DFT results

HfN (#216) by PET-OMAD-S (machine-learned potential) → average volume per atom 14 Å³/atom; vs expt.: HfN (Fm-3m): volume = 11.53 Å³/atom (diffraction)
PbSi7C8 (#156), -2% uniaxial strain along [0001] by DFT (PBE) → average volume per atom 11 Å³/atom
Li4AsF (#166) by DFT (PBEsol) → average volume per atom 13 Å³/atom
HfTi6N7 (#139), +1% biaxial strain in the (001) plane by PET-OMat-S (machine-learned potential) → average volume per atom 10 Å³/atom
Co2Pd2Mn (#160) by DFT (PBEsol) → average volume per atom 13 Å³/atom
Hf5Nb3 (Pm) by DFT (LDA) → average volume per atom 19 Å³/atom
AlCu (P4/mmm), +1.5% biaxial strain in the (001) plane by DFT (r2SCAN) → average volume per atom 13 Å³/atom; vs expt.: unstrained AlCu (C2/m): volume = 14.03 Å³/atom (diffraction)
HfWO5 (#107) by CHGNet 0.3.0 (machine-learned potential) → average volume per atom 20 Å³/atom